DFT (r2SCAN) run on L12 MnNi3 finished: formation energy = -0.20 eV per atom
hybrid DFT (HSE06) run on MgZn3S4 (magnesium zinc sulfide) (space group P-43m, No. 215) finished: calculated band gap = 3.62 eV; vs measured: Zn0.75Mg0.25S (alloy, P63mc): band gap = 3.95 eV (film, 300 K, optical transmission)
DFT (r2SCAN) run on intermetallic V2MoRu (space group Fm-3m, No. 225) finished: formation energy = -0.31 eV per atom
DFT (r2SCAN) run on MgAuSb (magnesium gold antimonide) (space group F-43m, No. 216) finished: density = 8.38 g/cm³, energy above competing phases = -75 meV/atom, cohesive energy = 3.04 eV/atom, states at Fermi level = 0.13 per eV per atom
DFT (r2SCAN) run on Mn3Ir (space group P63/mmc) finished: calculated band gap = 0.00 eV; vs measured: Mn3Ir (L12 (AuCu3 type), Pm-3m): band gap = 0 eV (metallic, no gap)
PBEsol+DMFT at 600 K run on Li6OsN4 (lithium osmium nitride) (space group P42/nmc, No. 137), double counting: following, bands: pbesol, kelvin: 600 finished: magnetic ions' share of the states at the poorer edge of the gap by DMFT, taken as 0 if there is no gap or a wide band sets it = 0.00 %
r2SCAN+U run on Fe2O(PO4) (space group C2/c, No. 15) finished: shear modulus = 69 GPa, Young's modulus = 183 GPa
DFT (r2SCAN) run on MgCuAs (magnesium copper arsenide) (space group F-43m, No. 216) finished: formation energy = -0.40 eV per atom